First-principles data

Task: estimate the PBEsol result for MgZr6Al (P4/mmm).
Answer: bulk modulus 95 GPa

Q: What does HSE06 give for BaAg2Si2 (I4/mmm)?
A: The lowest optical phonon at the zone centre (negative if imaginary) is 72.48 cm⁻¹.

Task: estimate the OFR2 result for MgIn3 (I4/mmm) (keeping the TiIn3 lattice).
Answer: density of states within about 0.2 eV of the Fermi level 0.366 states/eV per atom and mean Fermi velocity 13.55 10⁵ m/s

Q: What does r2SCAN give for RbMgCuSe2 (Cmme)?
A: The volume is 27.2 Å³/atom.

Q: What does r2SCAN+rVV10 give for 1T-VSe2 (P-3m1)?
A: The lattice constant a is 3.408 Å, the lattice constant c is 6.122 Å, the density is 5.633 g/cm³, the mean distance to the nearest neighbour is 2.493 Å and the mean distance from V to its 6 nearest neighbours is 2.493 Å.
When it is measured, a = 3.36, c = 6.13 Å (CdI2 type (C6)).

Q: What does r2SCAN give for LiBa2AgAs2 (P-6m2)?
A: The lattice constant a is 4.624 Å, the lattice constant c is 8.927 Å, the density is 5.418 g/cm³ and the mean distance to the nearest neighbour is 2.938 Å.

Q: What does DD-PBE0+SOC give for Ba2In2O5 (P4/mmm)?
A: The calculated smallest direct gap is 2.798 eV.
In experiments on Ba2In2O5 (Ima2), the optical gap is 2.94 eV (at an unstated temperature, by diffuse reflectance spectroscopy, on a polycrystal).

Q: What does PBEsol+SOC give for Ba2LaRuO6 (R-3) (remark: not the ground state)?
A: The largest spin moment on one atom is 1.933 μB and the largest orbital moment on one atom, in size is 0.029 μB.
When Ba2LaRuO6 (P-1) is measured, the ordered moment is 1.96 μB (powder, for Ru, neutron diffraction).

Q: What does r2SCAN+SOC give for Hg2SeS (C2/m) (remark: doubtful: it includes the strain energy of another functional's geometry)?
A: The formation energy is -0.18 eV/atom.

Q: What does PET-OMat-S (machine-learned potential) give for Ti4NbVSi4 (P4/m)?
A: The shear modulus (Hill average) is 101.0 GPa, the Young's modulus (Hill average) is 249.5 GPa, the highest zone-centre vibration of the computed cell is 467.9 cm⁻¹, the energy of mixing from Ti2NbSi2 and Ti2VSi2 in the P4/mbm structure is 5.578 meV/atom, the Poisson's ratio (Hill average) is 0.235 and the longitudinal speed of sound in a polycrystal is 7.699 km/s.

Q: What does PBEsol give for SnGe6Pb (R3m)?
A: The density of states within about 0.2 eV of the Fermi level is 0.228 states/eV per atom.

Q: What does HSE06 give for InGaZnO4 (R3m) (-3% biaxial strain in the (11-20) plane)?
A: The calculated smallest direct gap is 3.057 eV.
Experimentally, unstrained InGaZnO4 (R-3m) has a band gap of 3.5 eV (single crystal).